Simulation summary

BeN2O6 (I-42d) was studied in r2SCAN+rVV10, where its bulk elastic modulus equals 11 GPa.
alpha-AlF3 (R-3c) was studied in r²SCAN, where its bulk elastic modulus equals 47 GPa. In the lab, it shows a bulk modulus of 53.06 GPa (powder, 295 K, diamond-anvil X-ray diffraction).
Within r2SCAN+U, CdMn2O6U (R3) is found to have a bulk elastic modulus of 132 GPa.
Fe4MgP2 (Pnnm) was studied in r²SCAN, where its bulk elastic modulus equals 125 GPa.
Within r²SCAN, Co3Pt (Pmmn) is found to have a bulk elastic modulus of 232 GPa.
LiBeSc5V2N8 (P2/m) was studied in r²SCAN, where its bulk elastic modulus equals 204 GPa.
LaRhSb (Pnma) was studied in r²SCAN, where its bulk elastic modulus equals 98 GPa.
Within r²SCAN, NbGa4 (Im-3m) is found to have a bulk elastic modulus of 75 GPa.
Within r²SCAN, AlNiPt (Pnma) is found to have a bulk elastic modulus of 205 GPa.
Ga2TiV5 (R3m) was studied in r²SCAN, where its bulk elastic modulus equals 141 GPa.
B4TaTi (Immm) was studied in r²SCAN, where its bulk elastic modulus equals 291 GPa.
Within r2SCAN+rVV10, CdSb2Sn (P3m1) is found to have a bulk elastic modulus of 42 GPa.
Within r²SCAN, distorted inverse spinel CuLiO4V is found to have a bulk elastic modulus of 103 GPa.
BaCuS3Sc (Cmcm) was studied in r²SCAN, where its bulk elastic modulus equals 65 GPa.
Within GGA-PBEsol, Be6Co5Cu3 (P4/mmm) is found to have a bulk elastic modulus of 190 GPa.
pyrite-type PtP2 (Pa-3) was studied in r2SCAN+rVV10, where its bulk elastic modulus equals 197 GPa.